First-principles data

compound & symmetry & system & measured & functional & remark & result \\
\hline
Ru$_{4}$PtNi$_{3}$ & P4/mmm & same cell size and shape as Fe$_{4}$PtNi$_{3}$ & - & DFT (r2SCAN) & - & D(E) averaged from about 0.2 eV below to about 0.2 eV above E$_{F}$ 1.159 states/eV per atom \\
Ba$_{3}$Al$_{2}$Si$_{2}$ & Immm & under biaxial strain of +3% in the (010) plane, other dimensions fixed & - & DFT-PBEsol & - & D(E) averaged from about 0.2 eV below to about 0.2 eV above E$_{F}$ 0.480 states/eV per atom; direction-averaged in-plane stress σ$_{ip}$ (positive for tension) 2.446 GPa \\
Si$_{7}$C$_{3}$ & R3m & - & - & GFN1-xTB (tight binding) & doubtful: it relaxed to a cell whose proportions differ from the given one's by over 8% & D(E) averaged from about 0.2 eV below to about 0.2 eV above E$_{F}$ 0.115 states/eV per atom; Voigt–Reuss–Hill shear modulus 70.60 GPa; Hill-averaged Young's modulus 179.2 GPa; elastic modulus C$_{11}$ 218.0 GPa; elastic modulus C$_{12}$ 62.32 GPa; elastic modulus C$_{13}$ 80.05 GPa \\
RhCu & Pmma & uniaxial [010] strain of -1.2% & - & DFT-PBE & - & D(E) averaged from about 0.2 eV below to about 0.2 eV above E$_{F}$ 1.249 states/eV per atom; Fermi-surface average of v$_{F}$ 2.646 10⁵ m/s; spin polarization near the Fermi level -12.66 %; maximum local spin moment 0.646 μ_B \\
TiN & - & - & shear modulus 210 GPa (polycrystal, 298 K), Young's modulus 440 GPa, C11 631 GPa (cubic), C12 165 GPa (cubic) & AM05 & - & D(E) averaged from about 0.2 eV below to about 0.2 eV above E$_{F}$ 0.404 states/eV per atom; Fermi-surface average of v$_{F}$ 7.307 10⁵ m/s; Voigt–Reuss–Hill shear modulus 198.8 GPa; Hill-averaged Young's modulus 489.5 GPa; elastic modulus C$_{11}$ 644.8 GPa; elastic modulus C$_{12}$ 132.6 GPa \\
Pb$_{3}$Si$_{2}$C$_{3}$ & P3m1 & - & - & rev-vdW-DF2 & - & D(E) averaged from about 0.2 eV below to about 0.2 eV above E$_{F}$ 0.199 states/eV per atom \\
TaNbMoP3 & P3m1 & +2% biaxial strain in the (0001) plane & - & DFT-PBEsol & - & D(E) averaged from about 0.2 eV below to about 0.2 eV above E$_{F}$ 0.361 states/eV per atom; total energy per atom referenced to zero strain 10.37 meV atom⁻¹; direction-averaged in-plane stress σ$_{ip}$ (positive for tension) 5.666 GPa \\
Fe$_{2}$PtNi & Pmmm & - & - & DFT (r2SCAN) & - & D(E) averaged from about 0.2 eV below to about 0.2 eV above E$_{F}$ 0.578 states/eV per atom; Fermi-surface average of v$_{F}$ 4.798 10⁵ m/s; spin polarization near the Fermi level -50.08 %; maximum local spin moment 3.020 μ_B \\
CuTiN2 & P63/mmc & - & - & DFT-PBE & - & D(E) averaged from about 0.2 eV below to about 0.2 eV above E$_{F}$ 0.718 states/eV per atom \\
bcc Fe & Im-3m & +2.4% uniaxial strain along [001], other dimensions held & unstrained Fe (Im-3m): ordered moment 2.2 μB (for Fe, neutron scattering) & LAK & - & D(E) averaged from about 0.2 eV below to about 0.2 eV above E$_{F}$ 0.613 states/eV per atom; Fermi-surface average of v$_{F}$ 5.111 10⁵ m/s; spin polarization near the Fermi level -66.01 %; maximum local spin moment 2.701 μ_B \\
ZrMoTe$_{4}$ & P2/m & - & - & rev-vdW-DF2 & - & D(E) averaged from about 0.2 eV below to about 0.2 eV above E$_{F}$ 0.707 states/eV per atom \\
TiGe2TaO6 & Fm-3m & - & - & MS2 & - & D(E) averaged from about 0.2 eV below to about 0.2 eV above E$_{F}$ 0.427 states/eV per atom \\
CoNi & Pm-3m & - & CoNi (Fm-3m): ordered moment 1.8 μB (for Co, neutron diffraction) & DFT-PBEsol & - & D(E) averaged from about 0.2 eV below to about 0.2 eV above E$_{F}$ 1.786 states/eV per atom; Fermi-surface average of v$_{F}$ 2.193 10⁵ m/s; spin polarization near the Fermi level -79.67 %; maximum local spin moment 1.656 μ_B \\
Ru2Br3I3 & Amm2 & -1.2% biaxial strain in the (100) plane & - & rev-vdW-DF2 & - & D(E) averaged from about 0.2 eV below to about 0.2 eV above E$_{F}$ 0.774 states/eV per atom \\
CuBiTeSe & Pmc2$_{1}$ & +3% isotropic strain within the (100) plane & - & DFT-PBEsol & doubtful & D(E) averaged from about 0.2 eV below to about 0.2 eV above E$_{F}$ 0.230 states/eV per atom \\
Li$_{7}$Mg & P-6m2 & - & - & DFT (LDA) & - & D(E) averaged from about 0.2 eV below to about 0.2 eV above E$_{F}$ 0.486 states/eV per atom \\